Calculations on a substitutional As impurity at the Cu site in chalcopyrite CuBS2 (dopant: As, 10%) with DSH yield a theoretical largest spacing between adjacent energy levels near the Fermi level of 1.675 eV and a theoretical E_LUMO − E_HOMO of 1.675 eV. Experiment gives undoped CuBS2 (I-42d) a band gap of 3.61 eV (powder, UV-Vis diffuse reflectance).
Calculations on a substitutional Sb impurity at the Te site in CaGeTe2 (No. 166) (site fraction 1/14) with LDA yield a theoretical largest spacing between adjacent energy levels near the Fermi level of 1.428 eV and a theoretical E_LUMO − E_HOMO of 0.000 eV.
With r²SCAN+D3(BJ), we obtain for a substitutional Bi impurity at the Hf site in Ca2HfO4 (No. 55) (site fraction 1/4) a theoretical largest spacing between adjacent energy levels near the Fermi level of 2.289 eV and a theoretical E_LUMO − E_HOMO of 0.000 eV.
Calculations on MgAs2 (I4122) with r²SCAN+D3(BJ)-ATM yield a theoretical largest spacing between adjacent energy levels near the Fermi level of 1.192 eV and a theoretical E_LUMO − E_HOMO of 1.192 eV.
With MS-B86bl, we obtain for Te substituting for Br in RbCaBrI2 (P21/m) (1 in 6) a theoretical largest spacing between adjacent energy levels near the Fermi level of 2.588 eV and a theoretical E_LUMO − E_HOMO of 0.647 eV.
With HSE06+D3(BJ), we obtain for TiSnS2Se2 (P3m1) a theoretical largest spacing between adjacent energy levels near the Fermi level of 0.800 eV and a theoretical E_LUMO − E_HOMO of 0.800 eV.
With DD-r²SCANH, we obtain for a substitutional Sc impurity at the Ga site in zinc-blende GaSb (No. 216) (site fraction 1/16) a theoretical largest spacing between adjacent energy levels near the Fermi level of 0.877 eV and a theoretical E_LUMO − E_HOMO of 0.877 eV. In the lab, undoped GaSb (zincblende, F-43m) shows a band gap of 0.81 eV (4 K).
Calculations on NiPbF6 (No. 148) with HISS yield a theoretical largest spacing between adjacent energy levels near the Fermi level of 4.669 eV, a theoretical E_LUMO − E_HOMO of 4.669 eV and a largest on-site spin moment of 1.822 μ_B.
Calculations on a substitutional Rh impurity at the Fe site in LiLa2FeO6 (No. 148) (site fraction 1/4) with r²SCANh (remark: not the ground state; doubtful) yield a theoretical largest spacing between adjacent energy levels near the Fermi level of 1.111 eV.
With HSE06, we obtain for Pb substituting for Ti in geikielite (MgTiO3) (R-3) (1 in 8) a theoretical largest spacing between adjacent energy levels near the Fermi level of 4.723 eV and a theoretical E_LUMO − E_HOMO of 4.723 eV. Measurements on undoped MgTiO3 (geikielite, R-3) find a band gap of 3.7 eV.
With HSE06, we obtain for a neutral Mg vacancy in MgCd2HgS4 (No. 6) (32-atom simulation cell) (remark: doubtful: the run may have ended in a false, metastable or unconverged electronic or spin state) a theoretical largest spacing between adjacent energy levels near the Fermi level of 2.073 eV and a theoretical E_LUMO − E_HOMO of 0.000 eV.
With HSE06, we obtain for Na2LiTlCl6 (No. 146) a theoretical largest spacing between adjacent energy levels near the Fermi level of 3.916 eV and a theoretical E_LUMO − E_HOMO of 3.916 eV.
With r2SCAN, we obtain for a substitutional Pb impurity at the Ba site in BaScCuTe3 (No. 63) (site fraction 1/6) a theoretical largest spacing between adjacent energy levels near the Fermi level of 0.568 eV and a theoretical E_LUMO − E_HOMO of 0.568 eV.
Calculations on Nb2MoO8 (No. 1) with HSE06 yield a theoretical largest spacing between adjacent energy levels near the Fermi level of 3.189 eV and a theoretical E_LUMO − E_HOMO of 3.189 eV.
With HSE06, we obtain for hexagonal LaBr3 (No. 176) a theoretical largest spacing between adjacent energy levels near the Fermi level of 4.673 eV and a theoretical E_LUMO − E_HOMO of 4.673 eV. When it is measured, the band gap is 5.9 eV.
Calculations on a neutral N vacancy (next to 1 Ge and 3 Si) in Sn2GeSi3N8 (No. 160) (28-atom simulation cell) with r²SCAN+rVV10 yield a theoretical largest spacing between adjacent energy levels near the Fermi level of 0.404 eV and a theoretical E_LUMO − E_HOMO of 0.000 eV.
Calculations on In5AlP5As (No. 6) with RS-DDH yield a theoretical largest spacing between adjacent energy levels near the Fermi level of 1.339 eV and a theoretical E_LUMO − E_HOMO of 1.339 eV.
With OFR2, we obtain for Sc2GaAl3N6 (No. 99) a theoretical largest spacing between adjacent energy levels near the Fermi level of 0.856 eV and a theoretical E_LUMO − E_HOMO of 0.856 eV.
With HSE06, we obtain for KLaO2 (No. 194) a theoretical largest spacing between adjacent energy levels near the Fermi level of 5.237 eV and a theoretical E_LUMO − E_HOMO of 5.237 eV.
Calculations on a substitutional Ga impurity at the Cu site in stannite Cu2ZnSnSe4 (site fraction 1/10) with HSE06 (remark: doubtful) yield a theoretical largest spacing between adjacent energy levels near the Fermi level of 0.380 eV. When undoped Cu2ZnSnSe4 (I-4) is measured, the band gap is 1.0 eV.
Calculations on a substitutional Se impurity at the O site (site 1 of 3) in MnZn2O3 (No. 9) (site fraction 1/18) with HSE06 yield a theoretical largest spacing between adjacent energy levels near the Fermi level of 1.466 eV, a theoretical E_LUMO − E_HOMO of 1.466 eV, a net spin magnetic moment per cell of 0.000 μ_B and a largest on-site spin moment of 4.241 μ_B.
With HSE06, we obtain for a substitutional Pd impurity at the Bi site in Bi2O2Se (No. 139) (site fraction 1/10) a theoretical largest spacing between adjacent energy levels near the Fermi level of 1.657 eV and a theoretical E_LUMO − E_HOMO of 0.000 eV.
With HSE06, we obtain for a substitutional Ge impurity at the Ga site in AgCd2GaS2Se2 (No. 6) (site fraction 1/4) a theoretical largest spacing between adjacent energy levels near the Fermi level of 1.439 eV and a theoretical E_LUMO − E_HOMO of 0.000 eV.
With HSE06, we obtain for a substitutional Sn impurity at the Bi site in Na2AuBi (No. 63) (site fraction 1/8) a theoretical largest spacing between adjacent energy levels near the Fermi level of 0.232 eV and a theoretical E_LUMO − E_HOMO of 0.000 eV.
Calculations on a substitutional As impurity at the S site (6-fold site) in BaScCuS3 (No. 63) (site fraction 1/18) with SCAN+rVV10 yield a theoretical largest spacing between adjacent energy levels near the Fermi level of 0.935 eV and a theoretical E_LUMO − E_HOMO of 0.000 eV. Experimentally, undoped BaScCuS3 (Cmcm) has a band gap of 2.06 eV (powder, diffuse reflection spectroscopy).
With HSE06, we obtain for Ga2Si2O7 (P21/c) a theoretical largest spacing between adjacent energy levels near the Fermi level of 5.816 eV and a theoretical E_LUMO − E_HOMO of 5.816 eV.
Calculations on a substitutional O impurity at the Cl site in PbN3Cl (No. 11) (site fraction 1/6) with TASK yield a theoretical largest spacing between adjacent energy levels near the Fermi level of 3.969 eV and a theoretical E_LUMO − E_HOMO of 0.000 eV.
Calculations on neutral antisite In on the Ga sublattice (site 2 of 2) in InGa2P3 (No. 5) (36-atom simulation cell) with HSE06 yield a theoretical largest spacing between adjacent energy levels near the Fermi level of 2.165 eV and a theoretical E_LUMO − E_HOMO of 2.165 eV.
Calculations on a substitutional Cd impurity at the Sb site in Sb2STe2 (No. 166) (site fraction 1/14) with r²SCAN+D3(BJ) yield a theoretical largest spacing between adjacent energy levels near the Fermi level of 0.489 eV and a theoretical E_LUMO − E_HOMO of 0.000 eV.
With HSE06, we obtain for Co substituting for Mg in Mg2C (Fm-3m) (1 in 32) a theoretical largest spacing between adjacent energy levels near the Fermi level of 1.215 eV, a theoretical E_LUMO − E_HOMO of 1.215 eV, a net spin magnetic moment per cell of 3 μ_B and a largest on-site spin moment of 2.476 μ_B.
With HSE03, we obtain for ferroelectric LiNbO3 a theoretical largest spacing between adjacent energy levels near the Fermi level of 4.865 eV and a theoretical E_LUMO − E_HOMO of 4.865 eV. When LiNbO3 (R3c) is measured, the optical gap is 3.9 eV (single crystal).
With HSE12s, we obtain for an ultrathin sheet of Hf2Zr3S7Se3 a theoretical largest spacing between adjacent energy levels near the Fermi level of 1.605 eV and a theoretical E_LUMO − E_HOMO of 1.605 eV.